DFT results

Within DFT-LDA, B20 PdGa is found to have a unit-cell edge length a of 4.834 angstrom. As measured, it has a = 4.89 Å (FeSi type).

δ-CsPbI3 (space group Pnma) was studied in vdW-DF2, where its unit-cell edge length a equals 10.840 angstrom, its b-axis lattice constant equals 4.996 angstrom and its cell length c equals 18.319 angstrom. Experimentally, it has a = 10.434, b = 4.79, c = 17.761 Å (293 K, diffraction, on the paper's own axes).

Ti2Ag (space group I4/mmm) was studied in revPBE+D3, where its unit-cell edge length a equals 2.854 angstrom and its cell length c equals 11.857 angstrom. Experiment gives it a = 2.95 Å (MoSi2 type (C11b)).

Within DFT (PBEsol), CsCl-type rhodium aluminide is found to have a unit-cell edge length a of 2.973 angstrom. Measurements on RhAl (Pm-3m) find a = 2.981 Å (B2).

Within AM05, the Ce-In compound CeIn3 (space group No. 221) is found to have a unit-cell edge length a of 4.625 angstrom. Measurements on CeIn3 (Pm-3m) find a = 4.689 Å (powder, graphical extrapolation to 293 K, X-ray diffraction).

the thallium tantalum sulfide Tl3TaS4 (space group No. 217) was studied in LAK, where its unit-cell edge length a equals 7.927 angstrom. When Tl3TaS4 (I-43m) is measured, a = 7.67 Å (diffraction).

orthorhombic ruthenium sesquisilicide was studied in DFT (PBE), where its unit-cell edge length a equals 11.129 angstrom, its b-axis lattice constant equals 9.004 angstrom and its cell length c equals 5.568 angstrom. As measured, it has a = 10.991, b = 8.905, c = 5.495 Å (diffraction, on the paper's own axes).

Ni3Sn4 (space group C2/m) was studied in r2SCAN+D3, where its unit-cell edge length a equals 12.117 angstrom, its b-axis lattice constant equals 4.035 angstrom, its cell length c equals 5.175 angstrom and its beta equals 105.16 °. Experimentally, it has a = 12.214, b = 4.06, c = 5.219 Å (diffraction, on the paper's own axes).

trigonal tellurium (space group No. 152) was studied in r2SCAN meta-GGA, where its unit-cell edge length a equals 4.606 angstrom and its cell length c equals 5.911 angstrom. In the lab, it shows a = 4.457, c = 5.927 Å (hexagonal).

cubic thallium(III) oxide was studied in HSEsol, where its unit-cell edge length a equals 10.447 angstrom. In the lab, Tl2O3 (Ia-3) shows a = 10.539 Å (powder, 295 K, X-ray diffraction).

the cesium indium chloride CsInCl3 (space group No. 87) was studied in BEEF-vdW, where its unit-cell edge length a equals 17.597 angstrom and its cell length c equals 11.357 angstrom.

Ni3Ti-type TiPd3 was studied in r2SCAN+D4, where its unit-cell edge length a equals 5.493 angstrom and its cell length c equals 8.973 angstrom. As measured, it has a = 5.48, c = 8.96 Å (D0_24).

the Gd-In compound GdIn3 (space group No. 221) was studied in r2SCAN+D3, where its unit-cell edge length a equals 4.598 angstrom. As measured, it has a = 4.607 Å (single crystal, 295 K, X-ray diffraction).

Within r2SCAN meta-GGA, ZnCr2O4 (space group Fd-3m) is found to have a unit-cell edge length a of 8.316 angstrom. As measured, it has a = 8.322 Å (cubic spinel, 59.3 K, synchrotron X-ray powder diffraction).

lacunar spinel GaV4Se8 (space group No. 216) was studied in r2SCAN+D3, where its unit-cell edge length a equals 10.125 angstrom. When GaV4Se8 (F-43m) is measured, a = 10.135 Å (diffraction).

Within vdW-DF3-opt2, neodymium ditelluride (NdTe2) (space group No. 129) is found to have a unit-cell edge length a of 4.469 angstrom and a cell length c of 9.111 angstrom. As measured, it has a = 4.377, c = 9.06 Å (Cu2Sb type).

Within optB86b-vdW, γ-copper(I) bromide is found to have a unit-cell edge length a of 5.664 angstrom. In the lab, it shows a = 5.681 Å (zinc blende).

Within PBE0, cadmium telluromolybdate (CdMoTeO6) (space group No. 113) is found to have a unit-cell edge length a of 5.279 angstrom and a cell length c of 9.355 angstrom. Experiment gives CdMoTeO6 (P-421m) a = 5.284 Å (tetragonal).

Within vdW-DF-cx, indium arsenide (InAs) is found to have a unit-cell edge length a of 6.100 angstrom. In experiments on InAs (F-43m), a = 6.04 Å (cubic).

Within RPBE, europium titanate (EuTiO3) (space group No. 221) is found to have a unit-cell edge length a of 3.963 angstrom. Experimentally, EuTiO3 (Pm-3m) has a = 3.904 Å (cubic perovskite).

Within vdW-DF3-opt2, Zn2MoO4(TeO3) (space group No. 4) is found to have a unit-cell edge length a of 5.174 angstrom, a b-axis lattice constant of 8.415 angstrom, a cell length c of 7.250 angstrom and a beta of 99.41 °.

Within r2SCANh, VOCl (space group Pmmn) is found to have a unit-cell edge length a of 3.307 angstrom, a b-axis lattice constant of 3.749 angstrom and a cell length c of 8.222 angstrom. In experiments on it, a = 3.77, b = 3.297, c = 7.907 Å (orthorhombic Pmmn, paramagnetic, 150 K, neutron powder diffraction, on the paper's own axes).

Within BLYP, nickel orthovanadate (Ni3V2O8) (space group No. 64) is found to have a unit-cell edge length a of 6.015 angstrom, a b-axis lattice constant of 11.609 angstrom and a cell length c of 8.350 angstrom. Experiment gives it a = 5.936, b = 11.42, c = 8.24 Å (on the paper's own axes).

chalcocyanite (copper sulfate) was studied in r2SCAN+U, where its unit-cell edge length a equals 8.424 angstrom, its b-axis lattice constant equals 6.659 angstrom and its cell length c equals 4.842 angstrom. When it is measured, a = 8.396, b = 6.676, c = 4.827 Å (100 K, diffraction, on the paper's own axes).

Within rVV10, Mn5Si3-type Y5Si3 is found to have a unit-cell edge length a of 8.474 angstrom and a cell length c of 6.393 angstrom. Measurements on Y5Si3 (P63/mcm) find a = 8.403, c = 6.303 Å.

Within rVV10, Ni2TiIn (space group Fm-3m) is found to have a unit-cell edge length a of 6.153 angstrom. When it is measured, a = 6.099 Å (Cu2MnAl type).

Tl2TeI6 (space group P21/c) was studied in RPBE (remark: it relaxed far from the starting structure), where its unit-cell edge length a equals 8.420 angstrom, its b-axis lattice constant equals 9.801 angstrom, its cell length c equals 15.095 angstrom and its beta equals 124.40 °. In the lab, it shows a = 7.765, b = 8.174, c = 13.756 Å (X-ray powder diffraction, on the paper's own axes).

Within AM05, antifluorite sodium telluride is found to have a unit-cell edge length a of 7.313 angstrom. Measurements on it find a = 7.329 Å (antifluorite).

blue vitriol (CuSO4·5H2O) was studied in RPBE (remark: it relaxed far from the starting structure), where its unit-cell edge length a equals 6.139 angstrom, its b-axis lattice constant equals 6.466 angstrom, its cell length c equals 12.475 angstrom, its unit-cell parameter α equals 87.80 °, its beta equals 83.94 ° and its unit cell angle ∠(a, b) equals 74.12 °. When it is measured, a = 5.968, b = 6.096, c = 10.637 Å (single crystal, 100 K, single-crystal X-ray diffraction, on the paper's own axes).

the barium samarium indium selenide Ba2SmInSe5 (space group No. 36) was studied in SCAN, where its unit-cell edge length a equals 4.313 angstrom, its b-axis lattice constant equals 19.075 angstrom and its cell length c equals 13.412 angstrom. Experiment gives it a = 4.287, b = 18.805, c = 13.25 Å (153 K, diffraction, on the paper's own axes).

Within vdW-DF3-opt2, Heusler Co2TiSi is found to have a unit-cell edge length a of 5.714 angstrom. In the lab, Co2TiSi (Fm-3m) shows a = 5.77 Å.

RbBi2 (space group Fd-3m) was studied in DFT-LDA, where its unit-cell edge length a equals 9.376 angstrom. Experimentally, RbBi2 (Fd-3m) has a = 9.609 Å (C15).